Simulation summary

## CdInSbSe, (11-20) film, about 9 Å thick (on the ordered crystal's own axes), with Bi for the outermost Sb
hybrid DFT (HSE06) results
calculated minimum direct energy gap: 1.710 eV

## ordered Hg0.5Zn0.5Te in Pmn21
DFT (PBEsol) results
remark: doubtful: the gap is so narrow that the bands may be crossed or inverted
calculated minimum direct energy gap: 0.065 eV

## NiPS in P21/c, (010) surface, 10.9 Å film
HISS results
remark: doubtful
calculated minimum direct energy gap: 0.394 eV

## Al2B2P3Sb in R3m
hybrid DFT (HSE06) results
calculated minimum direct energy gap: 1.493 eV
directionally averaged hole effective mass (harmonic mean): 0.302 m_0

## ordered Mg0.25Cd0.75Te (010) in Cm, slab thickness = 6.9 Å
DFT (PBEsol) results
calculated minimum direct energy gap: 2.021 eV

## Cd3Se2Te in Imm2
HLE17 results
calculated minimum direct energy gap: 1.244 eV

## ordered Mg0.75Zn0.25O (100) in Imm2, slab thickness = 5.2 Å
mBEEF results
calculated minimum direct energy gap: 2.803 eV

## RaAg2SnSe4 in I222
HISS results
calculated minimum direct energy gap: 1.867 eV
directionally averaged hole effective mass (harmonic mean): 0.398 m_0

## K2TeBr4I2 (001) in C2/m, slab thickness = 6.4 Å
HISS results
calculated minimum direct energy gap: 3.050 eV

## Mg2GeSe4 (101) in I-42m, slab thickness = 15.7 Å
TASK results
calculated minimum direct energy gap: 2.764 eV
expt.: bulk Mg2GeSe4 (orthorhombic, Pnma): band gap 2.02 eV (single crystal)

## Ca2PbSnO6, (010) slab, film thickness ~12 Å, plane indexed on the ordered lattice
hybrid DFT (HSE06) results
calculated minimum direct energy gap: 2.238 eV

## RbLi2F3 in Immm, (100) surface, 5.8 Å film
HISS results
calculated minimum direct energy gap: 8.405 eV

## KAg2PSe4 in I-42m, (100) surface, 10.3 Å film
hybrid DFT (HSE06) results
calculated minimum direct energy gap: 1.961 eV

## hafnium molybdate in P-3m1, freestanding sheet, 2 monolayers
rev-vdW-DF2 results
calculated minimum direct energy gap: 3.390 eV

## Sr2PbSnO6 (010) in P21/c, slab thickness = 8.8 Å
hybrid DFT (HSE06) results
calculated minimum direct energy gap: 2.228 eV

## AsP in P3m1, freestanding sheet, 1L nanosheet
HISS results
calculated minimum direct energy gap: 3.232 eV
expt.: bulk AsP (alloy, Cmce): band gap 0.23 eV (FTIR absorption)

## Rb2TeCl2Br4 (101) in I4/m, slab thickness = 6.1 Å
DFT (PBEsol) results
calculated minimum direct energy gap: 2.561 eV

## Cs2KRhCl6 (110) in Fm-3m, slab thickness = 7.4 Å
hybrid DFT (HSE06) results
calculated minimum direct energy gap: 3.420 eV

## BaB6 in Pm-3m
HSE12s results
calculated minimum direct energy gap: 0.296 eV

## SiAsS in P-1, sheet, 4 layers
HSE06+D3 results
remark: doubtful: the cell may not be fully relaxed
calculated minimum direct energy gap: 2.659 eV
directionally averaged hole effective mass (harmonic mean): 1.524 m_0

## Ga2AlAsTe3 in Cm
HSE03 results
calculated minimum direct energy gap: 0.601 eV

## RbAgHgSe2 (010) in C2/m, slab thickness = 4.4 Å
HSEsol results
calculated minimum direct energy gap: 2.893 eV

## ordered Mg0.25Zn0.75O (010) in Cmcm, slab thickness = 7.8 Å
hybrid DFT (HSE06) results
calculated minimum direct energy gap: 0.878 eV
expt.: Mg0.25Zn0.75O (alloy, P63mc): band gap 3.83 eV (film, optical absorption)

## LiBaP (11-20) in P63/mmc, slab thickness = 11.2 Å
DFT (PBEsol) results
calculated minimum direct energy gap: 0.663 eV

## TeP2O6F2 in P-3
HSE06+D3 results
calculated minimum direct energy gap: 5.138 eV

## TaNbO5 in P21/m, (010) surface, 7.7 Å film
DFT (PBEsol) results
calculated minimum direct energy gap: 2.913 eV

## delafossite ScCuO2 in R-3m
r2SCAN+D3(BJ)-ATM results
calculated minimum direct energy gap: 2.461 eV
expt.: optical gap 3.88 eV (3-layer polytype, powder, UV-vis absorption spectra)

## InGa3N2As2 in R3m, (11-20) surface, 7.2 Å film
hybrid DFT (HSE06) results
calculated minimum direct energy gap: 1.079 eV

## Cs5CuBi2 in R-3m
HISS+SOC results
calculated minimum direct energy gap: 1.051 eV

## Sr3In2As4 in C2/m
GW (G0W0@r2SCAN) results
calculated minimum direct energy gap: 1.026 eV

## Cu2CrSe4 in I-42m, freestanding sheet, 2 monolayers
HISS results
calculated minimum direct energy gap: 1.381 eV

## ReSeTe in P-1, freestanding sheet, 1L nanosheet
GLLB-SC results
calculated minimum direct energy gap: 1.743 eV